| formula | space group | system | method | theoretical widest gap near the Fermi level [eV] | theoretical gap between filled and empty levels [eV] | experimental value |
|---|---|---|---|---|---|---|
| Cd3HgTe4 | P-43m | Se substituting for Te, 1 in 16 | DFT-PBEsol | 0.209 | 0.209 | Cd0.75Hg0.25Te (alloy, F-43m): optical gap = 1.15 eV (film, electrodeposited as x = 0.72, annealed at 300 C with Hg loss, optical absorption) |
| ordered Zr0.25Ti0.75O2 | C222, orthorhombic | - | DFT-PBEsol | 2.175 | 2.175 | - |
| In2AlN3 | P3m1, trigonal | - | HSE06@PBE | 1.318 | 1.318 | - |
| ordered Ga0.5Al1.5O3 | R3, rhombohedral | point defect Sn_Al (site 2 of 3), 16.7% Sn-doped | DFT-PBEsol | 2.377 | 0.000 | Ga0.5Al1.5O3 (alloy, R-3c): band gap = 7.88 eV (film, XPS energy-loss onset) |